DFT results

| crystal | space group | functional | volume [Å³/atom] | experiment |
|---|---|---|---|---|
| LiBeN | P21/c | r2SCAN+rVV10 | 8.3 | volume = 8.58 Å³/atom (diffraction) |
| K$_{2}$In$_{7}$ | P-3m1 | r²SCAN | 29.7 | - |